We ran PBE+U on RbNa2Mn2F7 [I4/mmm] and found that its cell length a is 4.254 Å and its lattice parameter c is 20.51 Å.

We ran MACE-MPA-0 (machine-learned potential) on Ba2LaRuO6 [R-3] (at 5 GPa) and found that its cell volume per atom is 16 Å³ per atom. In experiments on Ba2LaRuO6 (P-1) at ambient pressure, the volume is 15.59 Å³/atom (diffraction).

We ran PBE on rock salt PbTe and found that its arithmetic mean of the Voigt and Reuss shear moduli is 24.41 GPa, its aggregate Young's modulus Y (VRH) is 60.75 GPa, its elastic tensor component C11 is 106.9 GPa, its elastic tensor component C12 is 6.04 GPa and its elastic tensor component C44 is 14.31 GPa. Experiment gives PbTe (Fm-3m) a shear modulus of 21.1 GPa (300 K, from measured sound speeds, ultrasonic pulse-echo), a Young's modulus of 56 GPa (cubic, 293 K, polycrystal average from single-crystal data), a C11 of 107.95 GPa (single crystal, 303.2 K), a C12 of 7.64 GPa (altaite, 298 K) and a C44 of 13.22 GPa (single crystal, 300 K).

When Y2SSe2 [P-6m2] (+1% isotropic strain within the (0001) plane) is calculated with PBEsol, the E(ε) − E(0) is 2.823 meV per atom and the ⟨σ_∥⟩ (tension positive) is 1.601 GPa.

We ran PBE+D3(BJ) on BPO4 [I222] (uniaxial strain ε = +1.5% along [100]) and found that its cell length a is 4.290 Å, its length of lattice vector b is 4.688 Å, its lattice parameter c is 7.073 Å, its density is 2.470 g cm⁻³, its average nearest-neighbor distance is 1.526 Å and its minimum distance from B to its nearest neighbors is 1.516 Å. As measured, unstrained BPO4 (I-4) has a density of 2.81 g/cm³.

We ran r²SCAN+D3(BJ) on SnMgO2 [P4mm] and found that its cell volume per atom is 17 Å³ per atom.

When ordered Hf0.5Zr0.5O2 [R-3m] (under an applied pressure of 1.5 GPa) is calculated with MACE-MPA-0 (machine-learned potential), the lowest ω_opt(Γ) (< 0 if imaginary) is 93.82 cm^-1.

We ran PBEsol on CdZn4S4Se [R3m] (-0.75% isotropic strain within the (0001) plane) and found that its cell volume per atom is 21 Å³ per atom.

We ran PBE on β-Zn2V2O7 [C2/m] (at 12 GPa) and found that its reciprocal of the direction-averaged inverse hole effective mass is 2.371 mₑ.

When GaAlSb2 [C2/m] (-1% biaxial strain in the (001) plane) is calculated with r2SCAN, the cell volume per atom is 23 Å³ per atom.

When ordered AlP0.2As0.8 [R3m] is calculated with PET-MAD-S 1.6 (machine-learned potential), the lowest ω_opt(Γ) (< 0 if imaginary) is 53.89 cm^-1.

When Pb2HfTiO6 [Fm-3m] (+2% biaxial strain in the (001) plane) is calculated with r2SCAN, the cell volume per atom is 13 Å³ per atom.

When K3TaNb2O9 [Cmmm] is calculated with PBEsol (remark: doubtful), the reciprocal of the direction-averaged inverse hole effective mass is 1.442 mₑ.

We ran PBE on chalcopyrite CuAlS2 (uniaxial strain ε = -1% along [001]) and found that its mean transverse normal strain is 0.391 %.

We ran LDA on WSeO6 [Fm-3m] and found that its cell volume per atom is 12 Å³ per atom.

When GePb3 [P-4m2] is calculated with LDA, the electronic DOS in a window of about ±0.2 eV centered on the Fermi energy is 0.325 states/eV per atom.

We ran LDA (VWN) on VAuZn2 [P4/mmm] and found that its electronic DOS in a window of about ±0.2 eV centered on the Fermi energy is 0.607 states/eV per atom and its average electron speed at the Fermi level is 3.900 10⁵ m/s.

When HgZnSeTe [P3m1] is calculated with PBEsol (remark: without LO-TO splitting), the highest phonon wavenumber at q = 0 (without LO–TO splitting) is 175 cm^-1.

When ThPdSn [F-43m] (using the ThNiSn cell parameters) is calculated with r2SCAN, the average nearest-neighbor distance is 2.841 Å and the average distance from the Pd site to its 8 nearest neighbors is 2.841 Å.

When ZrPtSe4 [C2/m] is calculated with r²SCAN+rVV10, the enthalpy of formation is -0.9 eV/atom.

When La3TaO7 [Cmmm] (-1% isotropic strain within the (001) plane) is calculated with HSE06@PBE, the theoretical lowest direct band-gap energy E_dir is 5.493 eV. Experiment gives unstrained La3TaO7 (orthorhombic weberite, Cmcm) a band gap of 4.6 eV.

We ran MACE-MPA-0+D3(BJ) (machine-learned potential) on MgLu2O4 [I4/mmm] (under an applied pressure of 3 GPa) and found that its cell volume per atom is 11 Å³ per atom.

We ran MACE-MPA-0 (machine-learned potential) on rhombohedral LaCrO3 (uniaxial strain ε = +0.75% along [0001]) and found that its E(ε) − E(0) is 0.385 meV per atom and its tension-positive uniaxial stress is 1.338 GPa.

We ran PBE on a two-dimensional (2D) nanosheet of BiScSTe2 (remark: doubtful) and found that its CBM depth below vacuum is 3.5 eV.

When TiTaCAl [R3m] is calculated with PBE, the enthalpy of formation is -0.6 eV/atom.

We ran PBEsol on In2GaAlS6 [Cm] (+2% biaxial strain in the (010) plane) and found that its reciprocal of the direction-averaged inverse hole effective mass is 0.712 mₑ, its E(ε) − E(0) is 3.459 meV per atom and its ⟨σ_∥⟩ (tension positive) is 1.419 GPa.

When ZrCu2Ag [Fm-3m] is calculated with MACE-MPA-0 (machine-learned potential), the arithmetic mean of the Voigt and Reuss shear moduli is 37.84 GPa, the aggregate Young's modulus Y (VRH) is 102.2 GPa, the elastic tensor component C11 is 132.3 GPa, the elastic tensor component C12 is 104.0 GPa, the elastic tensor component C44 is 71.27 GPa and the Poisson's ratio ν_H in the Hill approximation is 0.350.

We ran PBEsol on Pb3Si7 [I-4m2] and found that its cell volume per atom is 25 Å³ per atom.

We ran CHGNet 0.3.0 (machine-learned potential) on epsilon-FeSi [P2_13] (uniaxial strain ε = +2.4% along [001]) and found that its E(ε) − E(0) is 1.040 meV per atom and its tension-positive uniaxial stress is 1.357 GPa.

We ran PET-MAD-S 1.6 (machine-learned potential) on PbSi2N4 [Pm] and found that its cell volume per atom is 12 Å³ per atom.

When HfSnS4 [P3m1] is calculated with PBE+D3(BJ), the cell volume per atom is 22 Å³ per atom.

We ran PBEsol on K4CdP2 [R-3m] and found that its density is 2.234 g cm⁻³, its average nearest-neighbor distance is 2.893 Å, its cell length a is 5.629 Å, its lattice parameter c is 26.87 Å and its average distance from the Cd site to its 2 nearest neighbors is 2.390 Å. As measured, K4CdP2 (R-3m) has a = 5.681 Å (single crystal, single-crystal X-ray diffraction).